DFT results

compound	space group	system	expt.	functional	remark	result
9R Li	R-3m, #166	-	-	DFT-LDA	-	density of states within about 0.4 eV of the Fermi energy 0.468 states/eV per atom
BaYMn2O5	P4/mmm, #123	+1.2% axial strain in the [001] direction	-	DFT (PBEsol)	not the ground state	a 3.872 Å; length of lattice vector c 7.472 Å; crystal density 6.169 g/cm^3; mean NN distance 2.101 Å; shortest center-to-vertex distance in the Mn coordination polyhedron 1.954 Å; longest Mn bond length in the first coordination shell 2.039 Å
ReMoS4	-	2D sheet	-	r2SCAN meta-GGA	-	computed band gap 0.00 eV
Sr3HfTi2O9	P4/mmm, #123	P = 5 GPa	-	DFT (PBEsol)	-	a 3.946 Å; length of lattice vector c 11.74 Å; crystal density 6.186 g/cm^3; mean NN distance 2.102 Å; shortest center-to-vertex distance in the O coordination polyhedron 1.901 Å; longest O bond length in the first coordination shell 2.056 Å
ordered In0.75Ga0.25Te	Cmmm, #65	-	-	DFT (PBE)	-	computed band gap 0.00 eV
YIn2AlN4	I4/mmm, #139	-	-	PET-OMAD-S (machine-learned potential)	-	ΔE_f -0.61 eV/atom
Al5As4Sb	I-4m2	+0.5% biaxial strain in the (001) plane	-	DFT (PBEsol)	-	computed lowest direct band-gap energy E_dir 1.116 eV
ScBN2	C2/m, #12	under biaxial strain of +2.4% in the (001) plane	-	SevenNet-l3i5 (machine-learned potential)	-	average volume per atom 9.7 Å³/atom
Ag	I4/mmm, #139	-	Ag (Fm-3m): volume 17.06 Å³/atom (diffraction)	DFT (PBE)	-	average volume per atom 18.0 Å³/atom
Na4Ni2O5	Fddd, #70	-	-	PBE+U	-	ΔE_f -1.36 eV/atom
Ti2RuIrO8	Cmm2, #35	-	-	SevenNet-0 (machine-learned potential)	-	softest optical mode frequency at q = 0 (negative if unstable) 81.25 cm-1
InNbO4	P2/c, #13	[001], [010] shear strain component = +1.8%	-	DFT (PBE)	-	strain energy 0.829 meV/atom; stress in shear 1.179 GPa
Li3Cd	Fm-3m, #225	-	-	vdW-DF2	-	bulk modulus B 26 GPa
Hf3NbN4	C2/m, #12	under biaxial strain of +2.4% in the (010) plane	-	DFT (PBE)	-	average volume per atom 12.0 Å³/atom
zinc blende GaN	F-43m, #216	-	a = 4.52 Å (β), density 6.095 g/cm³ (zincblende)	DFT (PBEsol)	-	a 4.496 Å; crystal density 6.117 g/cm^3; mean NN distance 1.947 Å; shortest center-to-vertex distance in the Ga coordination polyhedron 1.947 Å; longest Ga bond length in the first coordination shell 1.947 Å
In2CS	R3m, #160	-	-	vdW-DF2	-	elastic tensor component C44 15.33 GPa
CuAu-ordered Ga2AsSb	P-4m2	-	-	DFT (PBEsol)	-	softest optical mode frequency at q = 0 (negative if unstable) 57.19 cm-1
ordered Mg0.75Zn0.25O	Pm-3m, #221	P = 15 GPa	-	DFT-LDA	-	computed lowest direct band-gap energy E_dir 4.410 eV
Ca2Pb	Fm-3m, #225	-	-	r2SCAN meta-GGA	-	crystal density 4.353 g/cm^3; mean NN distance 3.290 Å; a 7.597 Å; mean distance between the calcium site and the 4 closest atoms 3.290 Å
Tl2Ga2SeTe3	Fmm2	-	-	DFT (PBE)	-	average volume per atom 31.3 Å³/atom
BePbSeS	Pmm2	on the lattice of BeCdSeS	-	BLYP	-	density of states within about 0.2 eV of the Fermi energy 0.068 states/eV per atom
ordered InGa0.5Al0.5O3	Cm, #8	-	-	DFT-LDA	doubtful: it includes the strain energy of another functional's geometry	ΔE_f -2.25 eV/atom
ordered GeTe0.5Se0.5	-	2D sheet, uniaxial ε = +2% along the shortest lattice translation	-	PET-OMat-S (machine-learned potential)	-	strain energy 1.504 meV/atom; σ_2D (uniaxial, tensile positive) 0.495 N/m
LiIrAl2	Fm-3m, #225	-	-	DFT (PBE)	-	ΔE_f -0.72 eV/atom